DFT results

formula	space group	case	theory	calculated energy gap [eV]	measured
ordered In$_{0.5}$Ga$_{0.25}$Sc$_{0.25}$N	P3m1	-	LDA	0.94	-
Na$_{3}$HF$_{2}$	C2/m	-1.6% strain applied along the [100] axis	GGA-PBE	4.24	-
ordered In$_{0.25}$Ga$_{0.75}$Se$_{0.25}$S$_{0.75}$	P3m1	-3% strain applied along the [0001] axis	PBEsol+D3(BJ)	0.93	-
carbon dioxide	C2/c	-	HSE	9.15	-
bismuth scandate	P4mm	-	HSE	2.29	-
InGaS$_{3}$	P6$_{3}$/mmc	-	mBJ	1.19	InGaS3 (P61): band gap = 2.73 eV (imaging spectroscopic ellipsometry)
rhombohedral perovskite GaLaO$_{3}$	-	(0001) biaxial strain, ε$_{∥}$ = +2.4%, ε$_{⊥}$ = 0	HSE06@PBE	4.30	unstrained GaLaO3 (Pnma): band gap = 4.4 eV
WAsI	P$\bar{6}$m2	pressurized to 2 GPa	revPBE	0.00	-
Ba2SrTi3O9	Amm2	-1% biaxial strain in the (001) plane	GGA-PBE	1.97	-
cubic CsSnI3	Pm-3m	-	GGA-PBEsol	0.15	-
ordered Sn$_{0.5}$Si$_{0.5}$O$_{2}$	Cmmm	-	PBE0@PBE	4.76	-
Na$_{5}$LiSe$_{6}$	P$\bar{6}$2m	pressurized to 4.5 GPa	GGA-PBEsol	0.00	-
Y$_{2}$TlAs$_{3}$	P$\bar{6}$m2	-	GGA-PBE	0.00	-
ordered Ge$_{0.5}$Si$_{0.5}$C	P$\bar{6}$m2	-	r²SCAN	1.77	-
CsCu2Br3	Cmcm	-	HSE	3.46	optical gap = 3.89 eV (powder, photoluminescence excitation peak at room temperature)
cubic perovskite CsHgF$_{3}$	-	ε$_{biax}$ = +2% in the (001) plane	HSE06+D3(BJ)	2.37	-